Td-WSe2 (Pmn21), 2D slab, 1 layer by optB86b-vdW => work function 5.09 eV [measured: WSe2 (P63/mmc): work function 3.95 eV (monolayer, film, UPS)]
SD-Li2PNO2, C_N, 12.5% C by r2SCAN => lattice constant a 8.999 Å, lattice constant b 5.401 Å, lattice constant c 4.748 Å, mean distance from the doped site to its 2 nearest neighbours 1.723 Å, change in volume per atom 1.147 %
NbWS2Se2 (P-6m2), P_S, 1 in 8 by rev-vdW-DF2 => density of states within about 0.4 eV of the Fermi level 0.495 states/eV per atom
Hg6SeTe5(010) slab (Cm), 20.5 Å film by PBEsol => work function 4.85 eV
MnP-type VAs(100) slab, 11.7 Å film by PBEsol (remark: doubtful: it includes the strain energy of another functional's geometry) => surface energy 2.48 J/m²
B1 ZnO, Cu_Zn, 1 in 16 by MACE-MPA-0+D3(BJ) (machine-learned potential) => substitution energy 2.07 eV
PtCoFe6 (R-3m) by PBEsol => density of states within about 0.4 eV of the Fermi level 0.774 states/eV per atom, spin polarisation near the Fermi level -29.41 %, largest spin moment on one atom 2.741 μB
TaNb3O8 (Cmmm), (010) surface, 7.0 Å film by LDA => work function 4.36 eV
matlockite-type SrFCl (P4/nmm), (100) surface, 10.4 Å film by PBE => ionization potential 6.59 eV
InAl2Sb3 (P1) by r2SCAN => lattice constant a 4.460 Å, lattice constant b 7.707 Å, lattice constant c 11.78 Å
TiO2(001) slab (Pnma), 18.1 Å film by PBE => ionization potential 6.59 eV [measured: TiO2 (P42/mnm): ionisation energy 7.36 eV (single crystal, (001) face, photoelectron spectroscopy)]
ordered RbCl0.5I0.5 (P4/mmm), Te_Cl, 1 in 8 by r2SCAN => calculated widest gap near the Fermi level 2.895 eV, calculated gap between filled and empty levels 1.129 eV
YTaW4 (F-43m), Zr substituting for Ta, 1 in 4 by revTPSS => density of states within about 0.4 eV of the Fermi level 0.534 states/eV per atom
LiBiO3 (R-3c), (11-20) surface, 10.9 Å film by r2SCAN => electron affinity 7.39 eV
HfTiN2 (P2/m) by rev-vdW-DF2 => density of states within about 0.4 eV of the Fermi level 0.379 states/eV per atom
TlAs(110) slab (F-43m), 13.5 Å film by PBEsol => density of states within about 0.2 eV of the Fermi level 0.048 states/eV per atom
Cd8ZnHg3S2Se10 (P1) by PBE => energy of mixing from Cd4Hg2SSe5 and Cd4Zn2SSe5 in the Cm structure -0.187 meV/atom
Ga2AlSb3(100) slab (Imm2), 8.7 Å film by PBEsol => electron affinity 4.08 eV
rucklidgeite (PbBi2Te4), 2D slab, 1 layer by HSE06 => electron affinity 4.29 eV
MoO3 (P4/nmm) by r2SCAN => volume 14.2 Å³ per atom [measured: MoO3 (Pnma): volume 12.68 Å³/atom (diffraction)]
cubic perovskite KMnF3 (Pm-3m), Ni substituting for Mn, 1 in 8 by PBEsol => net spin moment of the cell 2.997 μB, largest spin moment on one atom 4.466 μB
Pb2SnSe3 (P-3m1), V_Sn^{0}, 24-atom cell by r2SCAN => mean outward shift of the defect site's first shell of neighbours 0.024 Å, largest shift of a host atom 0.106 Å
CaMgSiCO6 (R3) by LDA => formation energy -2.60 eV per atom
InSn(010) slab (C2/m), 9.9 Å film by PBE (remark: doubtful: the k-mesh, or the interpolation on it, may be too coarse) => density of states within about 0.2 eV of the Fermi level 0.450 states/eV per atom